crystal & symmetry & system & theory & mean atomic volume [A^3/atom] & experiment \\
\hline
cadmium mercury oxide (CdHgO2) & P4/mmm, no. 123 & +2.4% biaxial strain in the (001) plane & GGA-PBEsol & 13.9 & unstrained CdHgO2 (C2/m): volume = 15.04 Å³/atom (diffraction) \\
B5P3AsSb & R3m & - & r²SCAN & 13.3 & - \\
cadmium tin oxide (CdSnO2) & P4mm, no. 99 & at 1.5 GPa & rev-vdW-DF2 & 16.5 & - \\
lutetium yttrium oxide (LuYO3) & P3m1, no. 156 & - & revPBE & 13.4 & - \\
LaHO2 & P21/m, no. 11 & -3% biaxial strain in the (001) plane & r²SCAN & 12.9 & - \\
TaFeGe & P-62m & spins ferromagnetic & GGA-PBEsol & 13.8 & - \\
TiTa2NbRu4 & Cmmm & - & GGA-PBE & 15.6 & - \\
intermetallic TiCu & P4/mmm, no. 123 & - & EAM (force field) & 14.7 & volume = 14.08 Å³/atom (diffraction) \\
MnN & Fm-3m & - & PET-OMat-S (machine-learned potential) & 8.4 & - \\
SiSn & R3m, no. 160 & -0.75% uniaxial strain along [11-20] & LAK & 28.2 & - \\
tungsten selenide (WSe3) & P6/mmm, no. 191 & - & GGA-PBE & 33.0 & - \\
ZnMgNBr & R3m, no. 160 & - & RPBE+D3 & 15.7 & - \\